DFT results

Formula  Space group  Case  Method  Remark  Result  lab value
Co$_{2}$Si$_{3}$(0001) surface  P-3m1, trigonal  d$_{slab}$ = 18.5 Å  GGA-PBEsol  -  surface energy γ 1.72 J m-2  -
VSe$_{2}$  C2/m, monoclinic  -  rMS-RPBEl  doubtful: it includes the strain energy of another functional's geometry  E$_{form}$ -0.60 eV atom⁻¹  -
InGa$_{2}$Te$_{3}$  Cm, monoclinic  ultrathin sheet, 1 ML  r²SCAN+D3(BJ)  -  electron effective mass m* 0.33 m₀  -
ordered SrGa$_{0.5}$Al$_{3.5}$  P-4m2, tetragonal  neutral vacant Al site (site 4 of 5), 40 atoms/cell  HSE  -  mean density of states in a window of roughly ±0.4 eV centred on E$_{F}$ 0.248 states/eV per atom  -
Cs$_{5}$CuO$_{2}$Te  P4/mmm, tetragonal  neutral vacant Cu site, 36 atoms/cell  r²SCAN  -  highest spin moment of any atom 0.131 μB  -
Cs$_{2}$MgFeH$_{6}$  P-3m1, trigonal  -  DFT-LDA  -  elastic stiffness constant C$_{44}$ 7.74 GPa; highest Γ-point phonon frequency of the simulation cell 1681 cm-1; Poisson's ratio ν$_{H}$ in the Hill approximation 0.269; longitudinal sound velocity v$_{l}$ (polycrystalline) 3.341 km s⁻¹; v$_{t}$ (polycrystal) 1.879 km s⁻¹; θ$_{D}$ from elastic constants 252.3 K  -
H2VSeO5  P-1  Sb substituting for Se, 1 in 4  r²SCAN+D3(BJ)  -  calculated widest gap in the density of states around E$_{F}$ 1.129 eV; calculated E$_{LUMO}$ − E$_{HOMO}$ 0.000 eV  -
Cr$_{2}$Pd$_{2}$C  -  thin (10-11)-oriented layer, around 7 Å in thickness, indices relative to the ordered structure's axes, outermost Cr exchanged for Mn  GGA-PBEsol  doubtful  average nearest-neighbor distance 2.196 angstrom; thickness between the outermost atoms 6.184 angstrom; d$_{NN}$ between a substituted site and the rest of the film 1.930 angstrom  -
RbICl  P-1  K substituting for Rb, 1 in 10  HSE  -  calculated widest gap in the density of states around E$_{F}$ 2.991 eV; calculated E$_{LUMO}$ − E$_{HOMO}$ 2.991 eV  -
kotulskite (PdTe)  -  (11-20) face, d$_{slab}$ = 10.4 Å  HSE12s  -  calculated VBM–CBM gap 0.00 eV  bulk PdTe (P63/mmc): band gap 0 eV (a metal, no gap)
Fe5Si3  P63/mcm  -  HSE  -  mean density of states in a window of roughly ±0.4 eV centred on E$_{F}$ 0.263 states/eV per atom; near-E$_{F}$ spin polarization -24.40 %; highest spin moment of any atom 2.639 μB  ordered moment 1.05 μB (Mn5Si3 type, for Fe, one of two inequivalent Fe sites)
Sr$_{2}$ScPt$_{4}$Zn$_{3}$  C222, orthorhombic  substitutional Al impurity at the Zn site (5-fold site), substitution level 1/9  GGA-PBEsol  doubtful: it relaxed to a cell whose proportions differ from the given one's by over 8%  substitution energy -0.94 eV  -
HfNb$_{2}$IrO$_{8}$(010) surface  Cmmm, orthorhombic  d$_{slab}$ = 10.2 Å  HSE  doubtful: the run may have ended in a false, metastable or unconverged electronic or spin state  calculated VBM–CBM gap 0.00 eV  -
Cr2Rh5  -  (001) film, about 10 Å thick ({11-23} on the underlying hexagonal axes), with Ni for the outermost Rh  N12  -  mean density of states in a window of roughly ±0.2 eV centred on E$_{F}$ 1.345 states/eV per atom; near-E$_{F}$ spin polarization 4.65 %; highest spin moment of any atom 2.375 μB  -
Hf4Zr2GaSb2  Amm2  -  r²SCAN  -  mean density of states in a window of roughly ±0.4 eV centred on E$_{F}$ 0.365 states/eV per atom; G$_{VRH}$ 66.86 GPa; Young's modulus (Voigt–Reuss–Hill average) 170.2 GPa; Hf$_{6}$GaSb$_{2}$–Zr$_{6}$GaSb$_{2}$ mixing energy (P-62m endmembers as reference) -29.94 meV atom⁻¹; Poisson's ratio ν$_{H}$ in the Hill approximation 0.273; longitudinal sound velocity v$_{l}$ (polycrystalline) 4.527 km s⁻¹  -
MgV2O5  Cmcm  -  GGA-PBEsol  -  electron effective mass m* 2.31 m₀  -
Na$_{3}$Ca$_{3}$InP$_{4}$  P6$_{3}$mc, hexagonal  neutral vacant P site (4-fold site), 44 atoms per supercell, pure elements as reference  MACE-MPA-0 (machine-learned potential)  -  E$_{f}$ 2.29 eV  -
Au$_{4}$LiPd$_{2}$  Immm, orthorhombic  -  PET-MAD-S 1.6 (machine-learned potential)  -  bulk modulus B 118 GPa  -
Y$_{3}$NiSn$_{5}$(10-10) surface  P-62m, hexagonal  d$_{slab}$ = 13.3 Å  MACE-MPA-0 (machine-learned potential)  -  surface energy γ 0.64 J m-2  -
IrCo4Cu3Al8  Pmm2  Li substituting for Cu (next to 8 Al, 5 Cu and 1 Ir), 1 in 6  GGA-PBEsol  -  mean density of states in a window of roughly ±0.4 eV centred on E$_{F}$ 0.394 states/eV per atom; near-E$_{F}$ spin polarization 3.60 %; highest spin moment of any atom 0.319 μB  -
YHOS  P2$_{1}$/m, monoclinic  -  DFT-LDA  -  calculated minimum vertical band gap 2.921 eV  -
Ag2HgSnS3Te  Cm  (010) surface, 8.2 Å film  HISS  doubtful: it includes the strain energy of another functional's geometry  surface energy γ 0.26 J m-2  -
Mg$_{14}$AlSn  Amm2, orthorhombic  -  r²SCAN  -  a-axis lattice constant 10.13 angstrom; lattice parameter b 6.424 angstrom; lattice parameter c 10.82 angstrom  -
BaAuCu  P-6m2, hexagonal  substitutional Ni impurity at the Au site, substitution level 1/8  r²SCAN  -  a-axis lattice constant 4.512 angstrom; lattice parameter c 4.436 angstrom; average distance from the dopant site to its 3 nearest neighbors 2.431 angstrom; relative change in volume per atom -1.728 %  -